Calculated properties

cubic lanthanum aluminum oxide (ε$_{biax}$ = +1.6% in the (001) plane) was studied in r²SCAN+D4, where its energy relative to the unstrained cell equals 6.396 meV/atom and its mean in-plane stress, positive in tension equals 6.079 GPa.
Within EAM (force field), Al$_{3}$Ni$_{2}$Co [C2/m, monoclinic] is found to have a volume of 11.5 Å³ per atom.
Within GFN1-xTB (tight binding), Ti$_{3}$SnS$_{8}$ [P$\bar{4}$, tetragonal] (remark: doubtful: it relaxed to a cell whose proportions differ from the given one's by over 8%) is found to have an elastic constant C13 of 15.84 GPa, an elastic constant C33 of 37.19 GPa, an elastic constant C44 of 4.34 GPa, a Poisson's ratio (Hill average) of 0.355, a longitudinal speed of sound in a polycrystal of 2.873 km/s and a transverse speed of sound in a polycrystal of 1.362 km/s.
PdAu6AgIn2 [P3m1] was studied in DFT (PBE), where its lattice constant a equals 4.563 Å, its lattice constant c equals 11.47 Å, its density equals 13.05 g/cm³, its mean distance to the nearest neighbour equals 2.759 Å, its shortest distance from Pd to its first shell of neighbours equals 2.774 Å and its longest distance from Pd to its first shell of neighbours equals 3.151 Å.
Within DFT (PBE), wurtzite aluminium antimonide [P6$_{3}$mc, hexagonal] (ε$_{biax}$ = -1.2% in the (11$\bar{2}$0) plane) is found to have a volume of 29.8 Å³ per atom. In experiments on unstrained AlSb (F-43m), the volume is 28.86 Å³/atom (diffraction).
Within PBE+D4, zinc-blende cadmium(II) selenide [F$\bar{4}$3m, cubic] (ε$_{biax}$ = -1.5% in the (111) plane) is found to have a volume of 28.4 Å³ per atom. Measurements on unstrained CdSe (P63mc) find a volume of 28.05 Å³/atom (diffraction).
ZrAg$_{2}$BaTe$_{4}$ [Cmm2, orthorhombic] (ε = +1% along [010], all other strain components zero) was studied in DFT (PBE), where its mean electron mass equals 0.52 electron masses.
cubic molybdenum monocarbide was studied in DFT (PBE), where its density of states within about 0.2 eV of the Fermi level equals 0.644 states/eV per atom and its mean Fermi velocity equals 5.789 10⁵ m/s.
Within PET-OMat-S (machine-learned potential), Ni$_{7}$CoSi$_{3}$Ge [Pm, monoclinic] is found to have a shear modulus (Hill average) of 66.37 GPa and a Young's modulus (Hill average) of 178.3 GPa.
Within DFT (PBEsol), WZrK$_{2}$S$_{6}$ [P4/mmm, tetragonal] is found to have a density of states within about 0.2 eV of the Fermi level of 0.378 states/eV per atom.
Co$_{3}$Hf$_{3}$Ge$_{2}$Si [P$\bar{6}$, hexagonal] was studied in DFT (PBEsol), where its energy of formation equals -0.76 eV per atom.
MnRu$_{2}$Sr$_{6}$O$_{12}$ [C2/m, monoclinic] was studied in PBE+U, where its energy of formation equals -2.59 eV per atom.
Within DFT (PBE), ordered CdS$_{0.5}$Se$_{0.5}$ [P4/mmm, tetragonal] is found to have an energy of formation of -0.47 eV per atom.
Within DFT (PBEsol), RuBe$_{2}$ [P6$_{3}$/mmc, hexagonal] is found to have a density of states within about 0.4 eV of the Fermi level of 0.622 states/eV per atom.
A sheet of RhO$_{2}$ (rhodium(IV) oxide) was studied in DFT (PBE), where its lowest optical phonon at the zone centre (negative if imaginary) equals 446.5 cm⁻¹.
Within r2SCAN meta-GGA, BaPbTi2O6 [Cm] (on the lattice of BaPbZr2O6) is found to have a mean distance to the nearest neighbour of 1.992 Å and a mean distance from the Ti site to its 6 nearest neighbours of 2.120 Å.
SnSiGeO6 [P1] (-1.5% biaxial strain in the (001) plane) was studied in DFT (PBE), where its energy relative to the unstrained cell equals 1.220 meV/atom and its mean in-plane stress, positive in tension equals -0.874 GPa.
CaNiGeH [P4/nmm] (+1% biaxial strain in the (100) plane) was studied in PET-OMat-S (machine-learned potential), where its volume equals 15.6 Å³ per atom. When unstrained CaNiGeH (P4/nmm) is measured, the volume is 15.52 Å³/atom (diffraction).
Within PET-MAD-S 1.6 (machine-learned potential), Ga$_{3}$SbAs$_{2}$ [Imm2, orthorhombic] is found to have a volume of 24.7 Å³ per atom.
Within DFT (PBE), SnCO$_{4}$ [P4/nbm, tetragonal] is found to have an energy of formation of -0.94 eV per atom.
Within DFT (PBE), Fe$_{2}$NO$_{5}$ [I4$_{1}$/amd, tetragonal] is found to have a theoretical band gap of 0.00 eV.
Within revTPSS, Sr5Bi3 [P63/mcm] (remark: doubtful: it includes the strain energy of another functional's geometry) is found to have an energy of formation of -0.95 eV per atom.
LaPdCu4 [R3m] (at 12 GPa) was studied in RPBE, where its density of states within about 0.2 eV of the Fermi level equals 0.465 states/eV per atom.
Within SCAN, As5SbSe4Te5 [Cm] (remark: doubtful: it includes the strain energy of another functional's geometry) is found to have an energy of formation of -0.02 eV per atom.